Computed values

A neutral V_N center (next to 3 Ge and 1 Si) in ZrGe4SiN8 (space group R3m, No. 160) (28-atom supercell) was studied in DD-r²SCANH (remark: doubtful), where its calculated widest gap near the Fermi level equals 0.577 eV and its net spin moment of the cell equals 1 μB.
A neutral Ga_Al center (site 1 of 2) in GaAl2N3 (space group C2/m, No. 12) (48-atom supercell) was studied in PBE0, where its calculated widest gap near the Fermi level equals 4.777 eV and its calculated gap between filled and empty levels equals 4.777 eV. As measured, GaAl2N3 (alloy, P63mc) has a band gap of 4.87 eV (film, optical transmittance and reflectance).
A sheet of GeGaSbSe was studied in hybrid DFT (HSE06), where its calculated widest gap near the Fermi level equals 1.466 eV and its calculated gap between filled and empty levels equals 1.466 eV.
A neutral V_Cu center in TlCuMnSe2 (space group I-4m2, No. 119) (25-atom supercell) was studied in hybrid DFT (HSE06) (remark: not the ground state), where its calculated widest gap near the Fermi level equals 1.260 eV, its calculated gap between filled and empty levels equals 0.000 eV, its net spin moment of the cell equals 24 μB and its largest spin moment on one atom equals 4.408 μB.
Within HISS, a Cu_Mg center (site 1 of 3) in Mg3Ga2SnO8 (space group Cm, No. 8) (substitution level 1/6) is found to have a calculated widest gap near the Fermi level of 4.259 eV, a calculated gap between filled and empty levels of 4.259 eV, a net spin moment of the cell of 1 μB and a largest spin moment on one atom of 0.823 μB.
Within DFT-PBEsol, a neutral O interstitial in La2MnNiO6 (space group P21/c) (40-atom cell) is found to have a calculated widest gap near the Fermi level of 0.227 eV and a calculated gap between filled and empty levels of 0.227 eV. Experimentally, undoped La2MnNiO6 (P21/c) has a band gap of 1.4 eV.
Within WC, a neutral Cd vacancy (site 1 of 2) in Cd2Zn5Te7 (space group R3m) (42-atom cell) is found to have a calculated widest gap near the Fermi level of 0.577 eV and a calculated gap between filled and empty levels of 0.000 eV.
Within RS-DDH, Ba2LaTaO6 (space group R-3, No. 148) is found to have a calculated widest gap near the Fermi level of 5.731 eV and a calculated gap between filled and empty levels of 5.731 eV.
Within DFT-PBEsol, a neutral V_O center (next to 1 Bi and 3 Pb) in PbBiO2F (space group P21/m, No. 11) (30-atom supercell) is found to have a calculated widest gap near the Fermi level of 1.090 eV and a calculated gap between filled and empty levels of 0.672 eV.
Within hybrid DFT (HSE06), K4Y2Sb2Se7I (space group P1, No. 1) (middle impurity pair) is found to have a calculated widest gap near the Fermi level of 1.317 eV and a calculated gap between filled and empty levels of 1.317 eV.
Within hybrid DFT (HSE06), a neutral F vacancy (site 1 of 3) in Na3FeF6 (space group P21/c) (40-atom cell) is found to have a calculated widest gap near the Fermi level of 2.273 eV, a calculated gap between filled and empty levels of 0.068 eV, a net spin moment of the cell of 19 μB and a largest spin moment on one atom of 4.268 μB.
Cs2TiSb2 (space group Ibam, No. 72) was studied in hybrid DFT (HSE06), where its calculated widest gap near the Fermi level equals 0.641 eV and its calculated gap between filled and empty levels equals 0.641 eV.
A neutral V_Se center in PbSn2SSe2 (space group I4/mmm, No. 139) (30-atom supercell) was studied in hybrid DFT (HSE06) (remark: doubtful: the cells may differ in a second way, such as a distortion that only some of them made, so their differences needn't come from the stated change), where its calculated widest gap near the Fermi level equals 0.316 eV and its calculated gap between filled and empty levels equals 0.316 eV.
Within hybrid DFT (HSE06), a Ti_Al center in CuZn2AlS4 (space group I-42m, No. 121) (substitution level 1/5) is found to have a calculated widest gap near the Fermi level of 2.378 eV, a calculated gap between filled and empty levels of 2.378 eV, a net spin moment of the cell of 1 μB and a largest spin moment on one atom of 0.840 μB.
A neutral Te interstitial in HgZn5Se3Te3 (space group P3m1) (36-atom cell) was studied in BEEF-vdW, where its calculated widest gap near the Fermi level equals 0.641 eV and its calculated gap between filled and empty levels equals 0.641 eV.
A neutral V_Ra center in NaRaIrH6 (space group F-43m, No. 216) (36-atom supercell) was studied in r²SCAN0, where its calculated widest gap near the Fermi level equals 2.858 eV, its calculated gap between filled and empty levels equals 0.000 eV, its net spin moment of the cell equals 2 μB and its largest spin moment on one atom equals 0.414 μB.